First-principles data

With DFT-PBEsol, we obtain for Sc on the Ta site in TaNb2W5 (space group I4/mmm) (1 in 4) a substitution energy of 1.3 eV.
With r2SCAN50, we obtain for F on the O site (3-fold site) in GdNbO4 (space group C2/c) (1 in 16) (remark: doubtful) a computed widest gap near the Fermi level of 4.478 eV. When undoped GdNbO4 (monoclinic fergusonite, C2/c) is measured, the band gap is 4.93 eV (powder, UV-vis diffuse reflectance).
With MACE-MPA-0 (machine-learned potential), we obtain for MnCo2Pt5 (space group Fmm2) an elastic Debye temperature of 288.0 K.
With DFT (r2SCAN), we obtain for C on the P site in Ca5SbP2 (space group Fmmm) (1 in 8) a lattice constant a of 11.08 Å, a lattice constant b of 11.15 Å, a lattice constant c of 13.77 Å, a mean distance from the doped site to its 8 nearest neighbours of 2.798 Å and a change in volume per atom of -1.653 %.
Calculations on Pb on the Ti site in Ti3Ni4 (space group R-3) (1 in 12) with DFT (r2SCAN) (remark: doubtful: the cells may differ in a second way, such as a distortion that only some of them made, so their differences needn't come from the stated change) yield a substitution energy of 1.2 eV.
Calculations on Fe2PtCoNi5 (space group Cm) with EAM (force field) yield a transverse speed of sound in a polycrystal of 2.389 km/s and an elastic Debye temperature of 356.7 K.
Calculations on a neutral C-site vacancy (next to 1 Ta and 5 Ti) in TaTi3C4 (space group Cmmm) (48-atom cell, from the pure elements) with r2SCAN+SOC (remark: doubtful: it includes the strain energy of another functional's geometry) yield a formation energy of 1.0 eV.
With DFT-PBEsol, we obtain for a (101)-oriented Ta5Mo4 surface (space group I4/mmm) (12.1 Å film) a surface energy of 3.3 J/m2.
Calculations on a (11-20)-oriented TlCrOsO6 surface (space group P312) (10.2 Å film) with hybrid DFT (HSE06) yield a computed band gap of 0.5 eV.
With hybrid DFT (HSE06), we obtain for TiTa2Nb5 (space group I4/mmm) a density of states within about 0.4 eV of the Fermi level of 1.261 states/eV per atom.
Calculations on a neutral P-site vacancy in MgBe2P2 (space group P-3m1) (45-atom cell, from the pure elements) with PET-OMat-S+D3(BJ) (machine-learned potential) yield a formation energy of 3.4 eV.
With DFT (LDA), we obtain for Ru4Zn2GaGe (space group P4/mmm) a density of states within about 0.4 eV of the Fermi level of 1.005 states/eV per atom.
Calculations on double perovskite Ca2FeOsO6 (space group P21/c) with hybrid DFT (HSE06) (remark: doubtful) yield a computed widest gap near the Fermi level of 2.171 eV, a computed gap between filled and empty levels of 2.171 eV and a largest spin moment on one atom of 4.158 μB. In experiments on it, the band gap is 1.2 eV.
With DFT (r2SCAN), we obtain for hexagonal-diamond Ge (space group P6_3/mmc) a lattice constant a of 3.995 Å and a lattice constant c of 6.597 Å. Experimentally, Ge (P63/mmc) has a = 3.986, c = 6.577 Å (nanostructure, synchrotron X-ray diffraction).
Calculations on Re substituting for Cu in MgCu2SiS4 (space group Pmn21) (1 in 8) with DFT (LDA) yield a net spin moment of the cell of 2 μB.
Calculations on Zr2Ti3Ni2 (space group C2/m) with r2SCAN+rVV10 yield a computed band gap of 0.0 eV.
With hybrid DFT (HSE06), we obtain for the (110) surface of ScFeAl2 (space group P4/mmm) (6.2 Å film) a density of states within about 0.2 eV of the Fermi level of 0.410 states/eV per atom and a largest spin moment on one atom of 2.892 μB.
Calculations on a (100)-oriented Sr2ScO3F surface (space group P4/nmm) (4.0 Å film) with SOGGA (remark: doubtful: it includes the strain energy of another functional's geometry) yield a surface energy of 0.7 J/m2.
Calculations on Zr4AuAs (space group P4/mcc) with DFT (r2SCAN) yield a lattice constant a of 6.661 Å and a lattice constant c of 5.545 Å.
With DFT-PBEsol, we obtain for the (100) surface of BaMn2Ge2 (space group I4/mmm) (6.0 Å film) a density of states within about 0.2 eV of the Fermi level of 0.596 states/eV per atom, a spin polarisation near the Fermi level of 37.45 % and a largest spin moment on one atom of 2.562 μB.
With HSEsol, we obtain for PdNiCu2 (space group R-3m) a density of states within about 0.2 eV of the Fermi level of 0.271 states/eV per atom, a spin polarisation near the Fermi level of -8.08 % and a largest spin moment on one atom of 1.121 μB.
Calculations on a neutral S-site vacancy in Zr4C2SbS (space group P-6m2) (32-atom cell) with DFT (r2SCAN) yield a density of states within about 0.4 eV of the Fermi level of 0.396 states/eV per atom.
With WC, we obtain for the (11-20) surface of BaYPt2P2 (space group P-3m1) (10.3 Å film) a work function of 3.2 eV.
With AM05, we obtain for Ba2LaAg6 (space group P6/mmm) (remark: doubtful: it includes the strain energy of another functional's geometry) a formation energy of -0.2 eV/atom.